{"formula": "BaGaAl", "sg": "P-6m2", "xc": "DFT-PBEsol", "Debye temperature (elastic) [K]": 257.6}
{"formula": "YTaO4 (yttrium orthotantalate)", "sg": "I4_1md", "case": "(110) facet, 12.2 Å film", "xc": "vdW-DF-cx", "VBM depth below vacuum [eV]": 6.8}
{"formula": "MoPtNi6", "sg": "Fmmm", "xc": "SevenNet-l3i5 (machine-learned potential)", "mean atomic volume [A^3/atom]": 12}
{"formula": "HfSn2PtSe8", "sg": "Cm", "case": "2D sheet, 2 layers", "xc": "DFT (LDA)", "CBM depth below vacuum [eV]": 5.2}
{"formula": "Sc7Te", "sg": "Cmcm", "case": "Se substituting for Te, 1 in 4", "xc": "DFT-PBEsol", "remark": "doubtful: it relaxed to a cell whose proportions differ from the given one's by over 8%", "substitutional energy [eV]": -0.7}
{"formula": "W2SiN", "sg": "P2", "xc": "rev-vdW-DF2", "electronic DOS in a window of about ±0.4 eV centered on the Fermi energy [states/eV per atom]": 0.395}
{"formula": "Ir3Co4Pt(110) slab", "sg": "P4mm", "case": "9.3 Å film", "xc": "hybrid DFT (HSE06)", "net magnetic moment μ [μ_B/atom]": 1.5}
{"formula": "YRhAu2(100) slab", "sg": "I-4m2", "case": "6.2 Å film", "xc": "DFT (r2SCAN)", "electronic DOS in a window of about ±0.2 eV centered on the Fermi energy [states/eV per atom]": 0.568}
{"formula": "Pt5AgZn6", "sg": "Cmmm", "xc": "DFT (r2SCAN)", "unit-cell parameter a [Å]": 4.030, "lattice parameter b [Å]": 12.09, "unit cell dimension c [Å]": 7.065, "mass density [g/cm3]": 14.24, "average nearest-neighbor distance [Å]": 2.654, "min. internuclear distance [Å]": 2.641}
{"formula": "CaYAuAg", "sg": "F-43m", "xc": "DFT (r2SCAN)", "unit-cell parameter a [Å]": 7.207}
{"formula": "γ-tungstia", "case": "Si incorporated on the W sublattice (site 2 of 2), 1 in 8", "xc": "DSH", "calculated max. energy gap near E_F [eV]": 3.393, "calculated ε(lowest unoccupied) − ε(highest occupied) [eV]": 3.393, "net μ_spin per cell [μB]": 2, "maximum local spin moment [μB]": 0.798, "observed": "undoped WO3 (P21/c): band gap 2.6 eV"}
{"formula": "MgGa(11-20) slab", "sg": "P-6m2", "case": "9.5 Å film", "xc": "rev-vdW-DF2", "calculated energy gap [eV]": 0.0}
{"formula": "1T-titanium disulphide", "sg": "P-3m1", "case": "2D sheet, 1 layer", "xc": "rev-vdW-DF2", "cleaving energy [J/m2]": 0.4}
{"formula": "Zr2MoCu", "case": "thin (110)-oriented layer, about 7 Å thick, with Zn for the outermost Cu", "xc": "DFT-PBEsol", "work function [eV]": 4.3}
{"formula": "Pt3GeBi5", "sg": "P31m", "xc": "hybrid DFT (HSE06)", "remark": "doubtful: it includes the strain energy of another functional's geometry", "enthalpy of formation [eV atom⁻¹]": -0.3}
{"formula": "YPd2Ga(001) slab", "sg": "Pnma", "case": "8.3 Å film", "xc": "DFT (r2SCAN)", "work function [eV]": 3.7}
{"formula": "EuCoGe3(100) slab", "sg": "I4mm", "case": "6.4 Å film", "xc": "hybrid DFT (HSE06)", "net magnetic moment μ [μ_B/atom]": 1.7}
{"formula": "MoTe2 (molybdenum(IV) telluride)", "case": "2D sheet", "xc": "DFT (LDA)", "CBM depth below vacuum [eV]": 4.2}
{"formula": "TaPd2(001) slab", "sg": "I4/mmm", "case": "12.5 Å film", "xc": "optB88-vdW", "electronic DOS in a window of about ±0.2 eV centered on the Fermi energy [states/eV per atom]": 0.701}
{"formula": "ReGa3(100) slab", "sg": "P4_2/mnm", "case": "16.2 Å film", "xc": "DFT-PBEsol", "surface energy σ [J/m2]": 1.9}
{"formula": "TiSn3S5Se3", "sg": "P1", "case": "neutral S vacancy (site 5 of 5), 24-atom cell", "xc": "r²SCAN+D3(BJ)", "mean radial displacement of the defect's first coordination shell (positive outward) [Å]": 0.101, "maximum host-atom displacement Δr_max [Å]": 0.267}
{"formula": "Ca2LaNi", "sg": "P4mm", "case": "(110) surface, 10.0 Å film", "xc": "DFT (r2SCAN)", "electronic DOS in a window of about ±0.2 eV centered on the Fermi energy [states/eV per atom]": 0.964}
{"formula": "FrNa2AsS4", "sg": "I-42m", "case": "P incorporated on the S sublattice, 1 in 16", "xc": "r²SCAN+D3(BJ)-ATM", "remark": "doubtful: it includes the strain energy of another functional's geometry", "substitutional energy [eV]": 2.5}
{"formula": "ordered HfTe1.5Se1.5", "sg": "Pm", "xc": "rVV10", "average distance from Te to its 4 nearest neighbors [Å]": 2.951, "average distance from Se to its 4 nearest neighbors [Å]": 2.859}
{"formula": "Sb2S2Te", "sg": "R-3m", "case": "sheet, 2 layers", "xc": "r²SCAN+D4", "CBM depth below vacuum [eV]": 4.9}
{"formula": "CrCo3(0001) slab", "sg": "P6_3/mmc", "case": "7.8 Å film", "xc": "DFT (LDA)", "remark": "doubtful", "net magnetic moment μ [μ_B/atom]": 0.3}
{"formula": "wolframite-type iron orthovanadate", "sg": "P2/c", "case": "neutral Fe vacancy, 24-atom cell, from the pure elements", "xc": "hybrid DFT (HSE06)", "remark": "not the ground state", "E_form [eV]": 8.6}
{"formula": "Ti7Al", "sg": "Fm-3m", "case": "neutral Al vacancy, 32-atom cell", "xc": "WC", "electronic DOS in a window of about ±0.4 eV centered on the Fermi energy [states/eV per atom]": 1.606}
{"formula": "ordered Sc0.625In0.375N", "sg": "Fmm2", "case": "neutral Sc vacancy (site 4 of 4), 32-atom cell", "xc": "DFT (r2SCAN)", "mean radial displacement of the defect's first coordination shell (positive outward) [Å]": 0.151, "maximum host-atom displacement Δr_max [Å]": 0.154}
{"formula": "AgIn6Au5Sn3", "sg": "P1", "case": "Bi incorporated on the In sublattice (site 1 of 6), 1 in 12", "xc": "DFT (r2SCAN)", "electronic DOS in a window of about ±0.4 eV centered on the Fermi energy [states/eV per atom]": 0.333}
{"formula": "Au2Cu", "sg": "P-62m", "xc": "DFT (r2SCAN)", "electronic DOS in a window of about ±0.4 eV centered on the Fermi energy [states/eV per atom]": 0.289}
{"formula": "SnS (stannous sulfide)", "sg": "P2_12_12_1", "case": "(010) facet, 8.9 Å film", "xc": "DFT (r2SCAN)", "calculated E_g^dir [eV]": 1.359, "observed": "bulk SnS (alpha-SnS, orthorhombic Pnma): smallest direct gap 1.39 eV (single crystal, 27 K, spectroscopic ellipsometry)"}